Simulation summary

Q: What does HSE06 give for YAl₂BN₄ in P2/m?
A: The average Y-site bond length (6 nearest neighbors) is 2.288 Å.

Q: What does PBEsol give for K₂MoOCl₅ in I4mm (-1% uniaxial deformation along [100]) (remark: doubtful)?
A: The electron effective mass is 1.57 mₑ.

Q: What does r2SCAN give for MnFeCo₃Ni₃ in Cccm ((001) in-plane biaxial strain of -1%)?
A: The electronic density of states near the Fermi level (within about 0.4 eV) is 0.641 states/eV per atom, the spin polarization near EF is -54.08 %, the largest atomic spin magnetic moment is 3.517 μ_B, the energy relative to the unstrained structure is 1.398 meV/atom and the avg. in-plane stress (+ = tension) is -2.202 GPa.

Task: estimate the HSE06 result for CSe2 in Cmce (at 4.5 GPa).
Answer: calculated bandgap energy 1.59 eV

Q: What does mBEEF give for ScHf₃C₂Se₂ in P3m1 (with the lattice vectors of ScHf₃C₂S₂)?
A: The electronic density of states near the Fermi level (within about 0.2 eV) is 0.297 states/eV per atom.

Q: What does AM05 give for Cs₃AsS₄ in I4̄3m?
A: The electron effective mass is 0.64 mₑ.

Q: What does PBEsol+DMFT give for HfMn₂As₂ in I4/mmm (with the lattice vectors of HfMn₂P₂)?
A: The maximum PM-phase persistent d-shell moment is 0.282 μ_B, the max. d-shell μ_inst is 1.817 μ_B and the quasiparticle mass renormalization is 1.332.

Task: estimate the HSE06 result for TiCr2MnO8 in Cm.
Answer: largest atomic spin magnetic moment 2.635 μ_B

Task: estimate the r²SCAN+rVV10 result for C₃₄H₂₀F₄O₂ in P1̄ (under 3 GPa pressure).
Answer: calculated minimum direct band gap 1.043 eV

Q: What does PET-OMat-S (machine-learned potential) give for Ga₅AlAs₄Sb₂ in P3m1?
A: The shear modulus (VRH average) is 32.50 GPa, the modulus of elasticity (Hill average) is 81.13 GPa, the elastic stiffness c11 is 101.1 GPa, the elastic stiffness c12 is 36.57 GPa, the elastic stiffness c13 is 22.72 GPa and the elastic stiffness c33 is 117.2 GPa.

Q: What does r2SCAN give for Li₃AsSSe₃ in Cc?
A: The electronic density of states near the Fermi level (within about 0.4 eV) is 0.383 states/eV per atom and the E_rel (reference: Cm ordering, 50% unlike pairs) is 135.6 meV/atom.

Task: estimate the LDA result for C2N4O4Se3 in C2/c.
Answer: calculated minimum direct band gap 1.146 eV

Task: estimate the r2SCAN result for Hf₂ZrCo in Cmc2₁ (-2.4% uniaxial deformation along [100]).
Answer: electronic density of states near the Fermi level (within about 0.2 eV) 1.101 states/eV per atom, energy relative to the unstrained structure 3.435 meV/atom and applied uniaxial stress (σ > 0 for tension) -2.793 GPa

Q: What does MACE-MPA-0 (machine-learned potential) give for Pd₃Si₄ in R3̄m?
A: The shear modulus (VRH average) is 24.72 GPa, the modulus of elasticity (Hill average) is 69.98 GPa, the polycrystalline Poisson's ratio ν (Hill average) is 0.416, the aggregate compressional wave velocity VP is 5.170 km s⁻¹, the isotropic aggregate VS is 1.965 km s⁻¹ and the elastic Debye temperature θD is 263.4 K.

Task: estimate the PBEsol result for B₄NP₂As in Pm.
Answer: shear modulus (VRH average) 142.2 GPa, modulus of elasticity (Hill average) 339.3 GPa, polycrystalline Poisson's ratio ν (Hill average) 0.193, empirical-model Hv 21.48 GPa, aggregate compressional wave velocity VP 9.871 km s⁻¹ and isotropic aggregate VS 6.088 km s⁻¹

Task: estimate the r²SCAN+D3(BJ) result for C₃Cl₃N₃ in C2/c (under 2 GPa pressure).
Answer: atomic volume 15.1 Å3/atom
Experimentally, C3Cl3N3 (Pmmn) at ambient pressure has a volume of 21.63 Å³/atom (diffraction).